cubic Cs2NaMoF6 [Fm-3m, #225]; HSE06 (remark: without LO-TO splitting); highest-frequency Γ mode without LO–TO splitting 506 cm^-1
CuNiGe3O8 [Cm], -2.25% biaxial strain in the (100) plane, other dimensions held; PBEsol (remark: without LO-TO splitting); highest-frequency Γ mode without LO–TO splitting 742 cm^-1
zinc blende HgS, +3% biaxial strain in the (001) plane, other dimensions held; Stillinger-Weber (force field) (remark: without LO-TO splitting); highest-frequency Γ mode without LO–TO splitting 330 cm^-1 [experiment: HgS (F-43m): highest zone-centre phonon = 177 cm⁻¹ (film, optical spectra)]
orthorhombic CsRb2MgBr5 [Immm, #71]; PBEsol (remark: without LO-TO splitting); highest-frequency Γ mode without LO–TO splitting 240 cm^-1
hexagonal Ta4ZnGeC2 [P-6m2, #187]; PET-OMAD-S (machine-learned potential) (remark: without LO-TO splitting); highest-frequency Γ mode without LO–TO splitting 670 cm^-1
CuNCO [Cmcm]; MACE-MPA-0+D3(BJ) (machine-learned potential) (remark: without LO-TO splitting); highest-frequency Γ mode without LO–TO splitting 2136 cm^-1
MgPtSn [F-43m]; PET-MAD-S 1.6 (machine-learned potential) (remark: without LO-TO splitting); highest-frequency Γ mode without LO–TO splitting 231 cm^-1
CaMg2P2O8 [P-3]; PBEsol (remark: without LO-TO splitting); highest-frequency Γ mode without LO–TO splitting 1173 cm^-1
tetragonal Ti2ZrNi4Sb4 [I-42m, #121]; r2SCAN (remark: without LO-TO splitting); highest-frequency Γ mode without LO–TO splitting 272 cm^-1
rhombohedral W2NiAl3 [R-3m, #166], -4.5% uniaxial strain along [0001]; CHGNet 0.3.0 (machine-learned potential) (remark: without LO-TO splitting); highest-frequency Γ mode without LO–TO splitting 528 cm^-1
hexagonal ScCo3B2 [P6/mmm, #191], +3% uniaxial strain along [11-20], other dimensions held; HSE06 (remark: without LO-TO splitting); highest-frequency Γ mode without LO–TO splitting 636 cm^-1
tetragonal YV2Ga2 [I4/mmm, #139]; HSE06 (remark: without LO-TO splitting); highest-frequency Γ mode without LO–TO splitting 272 cm^-1
trigonal Sr2H3Br [P-3m1, #164], on the lattice of Ba2H3Br; PET-OMat-S (machine-learned potential) (remark: without LO-TO splitting); highest-frequency Γ mode without LO–TO splitting 782 cm^-1
hexagonal Mo3Ru2Ni [P-6m2, #187]; HSE06 (remark: without LO-TO splitting); highest-frequency Γ mode without LO–TO splitting 250 cm^-1
CdZn3Te4 [P3m1]; r2SCAN (remark: without LO-TO splitting); highest-frequency Γ mode without LO–TO splitting 191 cm^-1
orthorhombic Ga3AlSbAs3 [Amm2, #38]; PBEsol (remark: without LO-TO splitting); highest-frequency Γ mode without LO–TO splitting 334 cm^-1